First-principles data

We ran DD-PBE0 on InAl3P2As2 (space group R3m) and found that its calculated smallest direct gap is 2.351 eV.
We ran r2SCAN on tetragonal Ga₂MgTe₄ (space group No. 82) and found that its static εr is 10.2.
We ran r2SCAN on triclinic Ag₂AlInS₂Se₂ (space group No. 1) and found that its mean atomic volume is 24.5 Å^3/atom.
We ran r2SCAN on Bi2O2Te (space group I4/mmm) (+1.6% biaxial strain in the (110) plane, other dimensions held) (remark: without LO-TO splitting) and found that its highest Γ-point phonon frequency is 388 cm⁻¹.
In experiments on unstrained CoSi (B20 cubic, P213), the highest zone-centre phonon is 423.4 cm⁻¹ (single crystal, 40 K, inelastic neutron scattering). We ran HSE12s on CsCl-type CoSi (space group No. 221) ([001] axis strained uniaxially by -0.5%) (remark: without LO-TO splitting) and found that its highest Γ-point phonon frequency is 276 cm⁻¹.
When AgAlO2 (P63/mmc) is measured, the volume is 11.09 Å³/atom (diffraction). When delafossite AgAlO2 (space group R-3m) is calculated with SevenNet-l3i5+D3(BJ) (machine-learned potential), the mean atomic volume is 11.1 Å^3/atom.
When monoclinic Pb₃SSeTe₂Zn (space group No. 6) ([001] axis strained uniaxially by +2.4%) is calculated with PBEsol, the mean atomic volume is 29.8 Å^3/atom.
We ran PBEsol on Cu3Au-type Cu₃Pt (-1.2% biaxial strain parallel to (001)) and found that its mean atomic volume is 12.3 Å^3/atom.
We ran PBEsol on epsilon-NNi₃ ((101̄0) plane strained biaxially by +2.4%, remaining dimensions unchanged) and found that its N(E) within ~0.2 eV of EF is 0.641 states/eV per atom, its strain energy Es is 16.13 meV atom⁻¹ and its average in-plane normal stress (+ tensile, − compressive) is 10.51 GPa.
When rhombohedral CuGeOP (space group No. 160) is calculated with LDA, the E_form is -0.52 eV atom⁻¹.
When rhombohedral GeN₂Zn (space group No. 160) is calculated with PBEsol, the min. optical phonon freq. at Γ (imag. as negative) is 120.2 cm⁻¹, the lattice thermal conductivity at 300 K, averaged over x, y and z is 49.61 W m-1 K-1, the basal-plane (⊥ c) lattice thermal conductivity at T = 300 K is 52.91 W m-1 K-1, the c-axis component of the lattice thermal conductivity tensor at 300 K is 43.01 W m-1 K-1 and the orientation-averaged phonon thermal conductivity at 300 K for isotopically pure material is 57.17 W m-1 K-1.
We ran HSE06 on tetragonal Hf₃PtRh₂ (space group No. 123) (remark: doubtful) and found that its N(E) within ~0.2 eV of EF is 0.729 states/eV per atom.
We ran HISS+SOC on monoclinic Pb₆Se₅Te (space group No. 12) and found that its calculated smallest direct gap is 0.317 eV.
We ran PBEsol on GaMg2Ge (space group R3m) and found that its E_form is 0.02 eV atom⁻¹.
When HfCrSi2C4 (space group P3m1) is calculated with TPSS (remark: doubtful: it includes the strain energy of another functional's geometry), the E_form is -0.01 eV atom⁻¹.
When rhombohedral AgInSSe (space group No. 166) (cell parameters taken from YAgSSe) is calculated with r2SCAN (remark: without LO-TO splitting), the highest Γ-point phonon frequency is 238 cm⁻¹.